DFT results

According to vdW-DF2, cubic Laves phase LaRu$_{2}$ has a lattice constant a of 7.945 Å. As measured, it has a = 7.704 Å (powder, 293 K, X-ray diffraction).
According to PBE+D3, chalcopyrite MgSiP$_{2}$ has a lattice constant a of 5.710 Å and a lattice constant c of 10.025 Å. In experiments on it, a = 5.721 Å.
At the r²SCAN+rVV10 level, Li$_{2}$GeO$_{3}$ [Cmc2$_{1}$] shows a lattice constant a of 9.548 Å, a lattice constant b of 5.423 Å and a lattice constant c of 4.832 Å. When Li2GeO3 (Cmc21) is measured, a = 9.634, b = 5.481, c = 4.843 Å (diffraction, on the paper's own axes).
According to BLYP, CaZn2N2 [P-3m1] has a lattice constant a of 3.511 Å and a lattice constant c of 6.156 Å. In experiments on it, a = 3.464, c = 6.01 Å (powder X-ray diffraction).
According to r²SCAN0, MgAl$_{2}$O$_{4}$ spinel [Fd$\bar{3}$m] has a lattice constant a of 8.030 Å. Experimentally, it has a = 8.09 Å.
According to BLYP, fluorite-type AuGa$_{2}$ has a lattice constant a of 6.428 Å. In experiments on AuGa2 (Fm-3m), a = 6.07 Å (fluorite type (C1)).
At the DFT-PBEsol level, Zn$_{3}$P$_{2}$S$_{8}$ [P$\bar{4}$n2] shows a lattice constant a of 7.720 Å and a lattice constant c of 9.049 Å. In the lab, it shows a = 7.823, c = 9.053 Å (diffraction).
According to optB86b-vdW, Ba$_{2}$YInSe$_{5}$ [Cmc2$_{1}$] has a lattice constant a of 4.270 Å, a lattice constant b of 18.750 Å and a lattice constant c of 13.272 Å. When it is measured, a = 4.252, b = 18.74, c = 13.271 Å (153 K, diffraction, on the paper's own axes).
According to DFT-PBE, AuI [P4$_{2}$/ncm] has a lattice constant a of 4.607 Å and a lattice constant c of 14.729 Å. As measured, it has a = 4.36 Å (AuI type, tetragonal).
According to revPBE, grossular garnet Ca$_{3}$Al$_{2}$Si$_{3}$O$_{12}$ has a lattice constant a of 12.047 Å. As measured, it has a = 11.849 Å (273 K, diffraction).
At the revTPSS level, NbSe$_{3}$ [P2$_{1}$/m] shows a lattice constant a of 10.238 Å, a lattice constant b of 3.468 Å, a lattice constant c of 15.710 Å and a cell angle β of 109.28 degrees.
At the DFT-PBEsol level, TiBe$_{12}$ [I4/mmm] shows a lattice constant a of 7.291 Å and a lattice constant c of 4.136 Å. As measured, TiBe12 (I4/mmm) has a = 7.35, c = 4.19 Å (powder diffraction).
According to DFT-r2SCAN, hexagonal CrH has a lattice constant a of 2.816 Å and a lattice constant c of 4.536 Å. Experimentally, it has a = 2.727 Å (hcp).
According to HSEsol, trirutile CoTa$_{2}$O$_{6}$ has a lattice constant a of 4.714 Å and a lattice constant c of 9.074 Å. Measurements on it find a = 4.736, c = 9.173 Å (powder X-ray diffraction at room temperature).
According to MS2, orthorhombic Ca$_{2}$Ge has a lattice constant a of 7.633 Å, a lattice constant b of 4.833 Å and a lattice constant c of 9.003 Å. Measurements on it find a = 7.734, b = 4.834, c = 9.069 Å (diffraction, on the paper's own axes).
At the SCAN level, monoclinic Sr$_{2}$CaWO$_{6}$ shows a lattice constant a of 5.732 Å, a lattice constant b of 5.864 Å, a lattice constant c of 9.978 Å and a cell angle β of 125.12 degrees. Measurements on it find a = 5.77, b = 5.854 Å (powder X-ray diffraction, on the paper's own axes).
According to rVV10, Na$_{2}$SiO$_{3}$ [Cmc2$_{1}$] has a lattice constant a of 10.568 Å, a lattice constant b of 6.102 Å and a lattice constant c of 4.847 Å. As measured, it has a = 10.43, b = 6.02, c = 4.81 Å (diffraction, on the paper's own axes).
According to DFT-HSE06, PbO [P4/nmm] has a lattice constant a of 3.980 Å and a lattice constant c of 5.628 Å. Experiment gives it a = 3.972 Å (tetragonal (red, litharge)).
At the DFT-PBE level, Ag6Mo10O33 [P-1] (remark: it relaxed far from the starting structure) shows a lattice constant a of 7.571 Å, a lattice constant b of 9.036 Å, a lattice constant c of 11.734 Å, a cell angle α of 73.57 degrees, a cell angle β of 75.67 degrees and a cell angle γ of 72.33 degrees.
According to revTPSS, HfAu [P4/nmm] has a lattice constant a of 3.459 Å and a lattice constant c of 6.292 Å. When it is measured, a = 3.46 Å (TiCu type (B11)).
According to DFT-PBEsol, MgBr2 [P-3m1] has a lattice constant a of 3.818 Å and a lattice constant c of 6.606 Å. As measured, MgBr2 (P-3m1) has a = 3.81, c = 6.26 Å (CdI2 type).
According to BLYP, CsInTe2 [C2/c] has a lattice constant a of 13.120 Å, a lattice constant b of 13.121 Å, a lattice constant c of 18.828 Å and a cell angle β of 100.06 degrees.
According to vdW-DF3-opt2, scheelite-type PbMoO$_{4}$ has a lattice constant a of 5.455 Å and a lattice constant c of 12.083 Å. Experiment gives it a = 5.427, c = 12.092 Å (scheelite, 300 K, powder x-ray diffraction).
At the r²SCAN+D4 level, Pd2ZrGa [Fm-3m] shows a lattice constant a of 6.395 Å. In the lab, it shows a = 6.375 Å (polycrystal, powder XRD).